Calculated properties

With r2SCAN+D4, we obtain for tetragonal B1 H4 Na1 (P4₂/nmc) a bulk modulus of 23 GPa. In the lab, B1 H4 Na1 (P42/nmc) shows a bulk modulus of 22.2 GPa (tetragonal).

Calculations on LiCa3OsO6 (R-3c) with r2SCANh yield a spin moment of Os of 1.36 μB. Experiment gives it an ordered moment of 2.2 μB (for Os, neutron powder diffraction).

With vdW-DF3-opt2, we obtain for rhombohedral Ag1 Bi1 P2 Se6 (R-3) an energy of formation of -0.15 eV per atom.

With PBE0, we obtain for rock-salt NaF (Fm-3m) a calculated band gap of 9.24 eV. Measurements on it find a band gap of 11.5 eV (approximate).

Calculations on vacancy-ordered double perovskite Rb2SnBr6 (Fm-3m) (on the r2SCAN+rVV10 structure) with HISS yield a calculated band gap of 2.68 eV.

Calculations on rhombohedral Ba3 Cr2 O8 (R-3m) with r2SCAN+D3 yield a volume of 15.5 Å³ per atom. In the lab, it shows a volume of 15.68 Å³/atom (296 K, diffraction).

With BLYP, we obtain for CaFe₄Sb₁₂ skutterudite a lattice constant a of 9.433 Å. When it is measured, a = 9.171 Å (skutterudite).

Calculations on C54-TiSi₂ with PBE+D3 yield a volume of 13.6 Å³ per atom. In the lab, TiSi2 (Fddd) shows a volume of 14.14 Å³/atom (diffraction).

With revTPSS, we obtain for spinel FeCr₂O₄ a spin moment of Fe of 3.11 μB and a spin moment of Cr of 2.34 μB.

Calculations on rhombohedral In1 Na1 Se2 (R-3m) with rev-vdW-DF2 yield a volume of 24.3 Å³ per atom. In the lab, In1 Na1 Se2 (R-3m) shows a volume of 23.79 Å³/atom (diffraction).

With vdW-DF3-opt2, we obtain for trigonal Ge2 Sr1 (P-3m1) a volume of 25.2 Å³ per atom. As measured, it has a volume of 25.11 Å³/atom (diffraction).

Calculations on SmBiW2O9 (Pnma) with r2SCAN0 (remark: 4f levels left out) yield a calculated band gap of 5.47 eV.

With rev-vdW-DF2, we obtain for hexagonal As2 In2 Sr1 (P6₃/mmc) a volume of 28.6 Å³ per atom.

Calculations on H-phase Ti₂CS with DFT-LDA yield an elastic constant C33 of 401 GPa, an elastic constant C44 of 192 GPa and an elastic constant C66 of 131 GPa.

Calculations on cubic Bi12 Ge1 O20 (I23) with BEEF-vdW yield a lattice constant a of 10.392 Å. In experiments on it, a = 10.14 Å (single crystal).

Calculations on rhombohedral perovskite CsGeI₃ with HSE06 hybrid DFT yield a calculated least direct gap of 1.47 eV. Measurements on it find a band gap of 1.63 eV.